Computed values

Compound  Symmetry  Case  Functional  Result  measured
Zn3PtBa  I4mm, #107  -  PET-OMAD-S (machine-learned potential)  ΔH_f -0.4 eV atom⁻¹  -
TlPSSe2  Immm  on the lattice of CsPSSe2  HSE  nearest-neighbor distance averaged over all atoms 2.406 Å; mean bond length between the Tl site and its 10 nearest neighbours 3.809 Å  -
Pb2OFBr  Cmme, #67  -  GGA-PBEsol  maximum zone-centre vibrational frequency of the computational cell 436.2 1/cm  -
AlB3As4  R3m, #160  -  MS-PBEl  theoretical electronic band gap 0.3 eV  -
Al5RuTaTi  P4/mmm, #123  -  HSE  theoretical electronic band gap 0.0 eV  -
Bi3GaIn2  I-4m2, #119  -  PET-OMat-S (machine-learned potential)  c44 20.63 GPa; ν_H 0.300; aggregate compressional wave velocity V_P 2.793 km/s; polycrystalline shear wave velocity 1.492 km/s; Debye temperature from elastic wave velocities 147.3 K  -
ZrNH  F-43m, #216  -  HSE  lowest optical phonon frequency at Γ (imaginary shown as negative) 360.6 1/cm  -
CaN6  Fddd, #70  -  optPBE-vdW  ΔH_f -0.3 eV atom⁻¹  formation enthalpy = 46.15 kJ/mol (thermochemical measurement)